Formula & Symmetry & System & Method & Remark & Result & lab value \\
\hline
rock-salt cadmium telluride & - & biaxially strained by +0.75% in the (110) plane & MACE-MPA-0 (machine-learned potential) & - & mean atomic volume 29.2 Å3/atom & unstrained CdTe (F-43m): volume 34.01 Å³/atom (diffraction) \\
Ta6PdSn & P3 & - & PET-OMAD-S (machine-learned potential) & - & arithmetic mean of the Voigt and Reuss shear moduli 71.54 GPa; Hill-averaged Young's modulus 190.6 GPa; c11 277.8 GPa; c12 131.2 GPa; c13 157.2 GPa; c33 257.9 GPa & - \\
orthorhombic HfPtO4 & Cmmm, No. 65 & initial space group Cmmm & RPA@r2SCAN & - & formation enthalpy -2.10 eV per atom & - \\
rhombohedral NiAg2Cu4 & R3m, No. 160 & under 15 GPa pressure & r²SCAN & - & ΔV/V -8.052 % & - \\
rhombohedral WTi2Si2C5 & R3m, No. 160 & under 7.5 GPa pressure & r²SCAN & - & a-axis length 3.142 Å; unit cell dimension c 40.57 Å; crystal density 5.685 g/cm^3; mean nearest-neighbour distance 1.922 Å; shortest bond length from Si to its first coordination sphere 1.859 Å; first-shell Si bond distance (max.) 1.907 Å & - \\
orthorhombic Mg4La2PtAg & Amm2, No. 38 & - & N12 & - & formation enthalpy -0.40 eV per atom & - \\
orthorhombic Na3PuO4 & Fmmm, No. 69 & biaxially strained by +3.6% in the (001) plane & PBEsol+SOC & - & total magnetic moment per atom 0.33 Bohr magnetons per atom & - \\
grattarolaite (Fe3PO7) & - & - & GGA-PBEsol & not the ground state & total magnetic moment per atom 1.36 Bohr magnetons per atom & - \\
orthorhombic Sc3HfCo4 & Pmmm, No. 47 & biaxially strained by -0.75% in the (001) plane & MACE-MPA-0 (machine-learned potential) & - & strain energy 1.204 meV per atom; average in-plane normal stress (+ tensile, − compressive) -1.697 GPa & - \\
orthorhombic In3GaAs2Sb2 & Amm2, No. 38 & - & PET-OMat-S (machine-learned potential) & - & mean atomic volume 31.5 Å3/atom & - \\
tetragonal HfMgTi2Sb2 & I4mm, No. 107 & - & mTASK & doubtful: the average over energy may be far from the value at the Fermi level itself, and can even change the other way & DOS near E_F (about ±0.2 eV) 0.702 states/eV per atom & - \\
Mn4Co3Pt & P4/mmm & - & OFR2 & doubtful: it includes the strain energy of another functional's geometry & formation enthalpy -0.17 eV per atom & - \\
trigonal HgLi2AcBi2 & P-3m1, No. 164 & - & SevenNet-0 (machine-learned potential) & - & lowest optical phonon frequency at Γ (imaginary shown as negative) 26.37 cm-1 & - \\
orthorhombic Ga2Sb2Se3Te3 & Imm2, No. 44 & - & r²SCAN & - & crystal density 6.254 g/cm^3; mean nearest-neighbour distance 2.808 Å; a-axis length 3.985 Å; lattice constant b 5.995 Å; unit cell dimension c 22.28 Å; Ga-site bond length averaged over the 6 nearest neighbours 2.865 Å & - \\
monoclinic PtPd2Zn6 & C2/m, No. 12 & - & r²SCAN & - & DOS near E_F (about ±0.2 eV) 0.238 states/eV per atom & - \\
tetragonal SiH8 & I-4m2, No. 119 & - & GLLB-SC & doubtful & hole effective mass (harmonic mean over directions) 4.622 m_e & - \\